First-principles data

## trigonal ordered In$_{0.5}$Ga$_{0.5}$Se (space group P$\bar{3}$m1)
PET-OMat-S+D3(BJ) (machine-learned potential) results
remark: without LO-TO splitting
highest Γ-point phonon frequency: 260 cm^-1

## tetragonal ordered InP$_{0.2}$As$_{0.8}$ (space group I$\bar{4}$m2)
DFT (PBEsol) results
remark: without LO-TO splitting
highest Γ-point phonon frequency: 299 cm^-1

## RuIrO4 (space group P-421m)
MACE-MPA-0 (machine-learned potential) results
remark: without LO-TO splitting
highest Γ-point phonon frequency: 626 cm^-1

## orthorhombic ordered Mo$_{0.75}$W$_{0.25}$Si$_2$ (space group Immm)
PET-OMAD-S (machine-learned potential) results
remark: without LO-TO splitting
highest Γ-point phonon frequency: 417 cm^-1

## hexagonal ordered Mg$_{1.5}$Zn$_{0.5}$In (space group P$\bar{6}$2m)
DFT (PBE) results
remark: without LO-TO splitting
highest Γ-point phonon frequency: 222 cm^-1

## InBP2 (space group R3m)
PET-OMat-S (machine-learned potential) results
remark: without LO-TO splitting
highest Γ-point phonon frequency: 700 cm^-1

## orthorhombic ordered LaNiGa$_{1.5}$Al$_{0.5}$ (space group Cmmm)
MACE-MPA-0 (machine-learned potential) results
remark: without LO-TO splitting
highest Γ-point phonon frequency: 300 cm^-1

## rhombohedral carbon (space group R$\bar{3}$m), ultrathin sheet, 1 monolayer
rev-vdW-DF2 results
remark: doubtful: differences from other cells or methods may come from unequal k-meshes, smearings or other settings; without LO-TO splitting
highest Γ-point phonon frequency: 1568 cm^-1

## trigonal Si$_3$GeSn$_2$ (space group P3m1)
MACE-MPA-0 (machine-learned potential) results
remark: without LO-TO splitting
highest Γ-point phonon frequency: 379 cm^-1

## orthorhombic ZrTiN (space group Cmmm)
SevenNet-l3i5 (machine-learned potential) results
remark: without LO-TO splitting
highest Γ-point phonon frequency: 493 cm^-1

## VWSi4 (space group Cmmm)
PET-OMat-S (machine-learned potential) results
remark: without LO-TO splitting
highest Γ-point phonon frequency: 417 cm^-1

## InGaAlP3 (space group P3m1)
PET-OMAD-S (machine-learned potential) results
remark: without LO-TO splitting
highest Γ-point phonon frequency: 429 cm^-1

## Co3Al8 (space group C2/m)
SevenNet-0 (machine-learned potential) results
remark: without LO-TO splitting
highest Γ-point phonon frequency: 360 cm^-1

## monoclinic In$_6$Se$_5$S (space group Cm)
MACE-MPA-0+D3(BJ) (machine-learned potential) results
remark: without LO-TO splitting
highest Γ-point phonon frequency: 271 cm^-1

## trigonal silver gallium oxide (space group P3m1)
SevenNet-0 (machine-learned potential) results
remark: without LO-TO splitting
highest Γ-point phonon frequency: 724 cm^-1
experimental value: AgGaO2 (3-layer polytype, R-3m): highest zone-centre phonon 674 cm⁻¹ (powder, Raman)

## rhombohedral ordered In$_{0.8}$Ga$_{0.2}$P$_{0.6}$Sb$_{0.4}$ (space group R3m)
PET-MAD-S 1.6 (machine-learned potential) results
remark: without LO-TO splitting
highest Γ-point phonon frequency: 324 cm^-1